Simulation summary

[DD-RSH-CAM with spin-orbit coupling] K3B6O10Br (R3m, rhombohedral), on the r2SCAN structure: theoretical E_g = 8.70 eV
[r2SCANh] Pb2VO2(SeO3)2Cl (P21, monoclinic), on the r2SCAN structure: theoretical E_g = 2.29 eV [experimental value: Pb2VO2(SeO3)2Cl (monoclinic): band gap 2.41 eV]
[optB88-vdW] Cr2O3 (R-3c, rhombohedral): theoretical E_g = 1.60 eV [experimental value: band gap 3.5 eV (eskolaite)]
[HSEsol] CaAl2Si2O7(OH)2·H2O (Cmcm): theoretical E_g = 7.22 eV
[HSE06+D3] alpha-SnS (Pnma): theoretical E_g = 0.93 eV [experimental value: band gap 1.16 eV (orthorhombic (GeS-type, Pnma), single crystal, 20 K, x-polarised optical absorption)]
[HSE] RuO2 (P42/mnm): theoretical E_g = 0.61 eV [experimental value: band gap 0 eV (rutile, metallic, no gap)]
[CAM-B3LYP] VOCl (Pmmn, orthorhombic), on the r2SCAN+U+rVV10 structure: theoretical E_g = 6.54 eV [experimental value: band gap 2.0 eV]
[G0W0@r2SCAN] Cs2Sb (Pnma, orthorhombic), on the r2SCAN+rVV10 structure: theoretical E_g = 1.21 eV
[HSE] wurtzite-stannite Cu2CdGeS4 (Pmn21): theoretical E_g = 1.72 eV [experimental value: band gap 2.05 eV (orthorhombic wurtzite-like, quoted from earlier experiment)]
[r2SCAN0] Cs2AgVS4 (Fddd, orthorhombic): theoretical E_g = 3.37 eV
[r2SCAN0] Na2Te (Fm-3m): theoretical E_g = 3.85 eV
[PBE0] cubic InP (F-43m, cubic): theoretical E_g = 1.98 eV [experimental value: band gap 1.35 eV (cubic (-43m))]
[HSE] LiOH (P4/nmm, tetragonal): theoretical E_g = 5.82 eV
[HSE] calcium ferrite-type SrIn2O4: theoretical E_g = 3.51 eV [experimental value: band gap 3.8 eV (orthorhombic, powder, UV-vis diffuse reflectance)]
[r2SCAN0] Ba3InS4Cl (I4/mcm, tetragonal), on the r2SCAN+rVV10 structure: theoretical E_g = 4.85 eV
[r2SCANh] B1 SrO: theoretical E_g = 4.61 eV [experimental value: band gap 5.7 eV]
[HSE06+D3] K2FeGe3Se8 (P21, monoclinic) (remark: D3 may have made this false): theoretical E_g = 2.18 eV [experimental value: band gap 1.95 eV (monoclinic)]
[optB88-vdW] wurtzite CdSe (P63mc): theoretical E_g = 0.41 eV [experimental value: band gap 1.7 eV (hexagonal)]
[GLLB-SC] Cs2CuNbSe4 (Fddd, orthorhombic), on the r2SCAN+rVV10 structure: theoretical E_g = 2.87 eV
[r2SCANh] PbHfO3 (Pbam, orthorhombic): theoretical E_g = 3.91 eV [experimental value: band gap 3.4 eV (perovskite, optical measurement)]
[G0W0@r2SCAN+U] crednerite CuMnO2, on the r2SCAN+U structure: theoretical E_g = 1.45 eV
[DD-r2SCANH with spin-orbit coupling] BaCu2GeS4 (P3121), on the r2SCAN structure: theoretical E_g = 2.48 eV [experimental value: band gap 2.47 eV (powder)]
[r2SCAN0] K3Nb2AsSe11 (Cc, monoclinic), on the r2SCAN+rVV10 structure: theoretical E_g = 2.76 eV
[CAM-B3LYP] K3SmGa3B12S12I (P6322, hexagonal), on the r2SCAN structure (remark: 4f levels left out): theoretical E_g = 6.40 eV [experimental value: optical gap 2.35 eV (diffuse reflectance)]